First-principles data

Crystal	Space group	System	expt.	Functional	Volume per atom [A^3/atom]
CeFeSi	I41md, No. 109	-	-	DFT (r2SCAN)	20.1
K3VO4	I-42m, No. 121	-	volume = 17.82 Å³/atom (diffraction)	DFT (r2SCAN)	18.5
LiHf2AsSe3	P-1, No. 2	-	-	DFT (r2SCAN)	23.4
Li2Ti2O5	Imma	no spin	-	DFT (r2SCAN)	11.3
KLiMg2H6	P-31m, No. 162	-	-	DFT (r2SCAN)	14.1
La3GaBr3	Pm-3m, No. 221	-	volume = 32.03 Å³/atom (diffraction)	r2SCAN+rVV10	32.5
Gd2MgAu2	P4/mbm, No. 127	-	-	DFT (r2SCAN)	24.3
CdZnTe2	R3m, No. 160	-	-	rev-vdW-DF2	32.0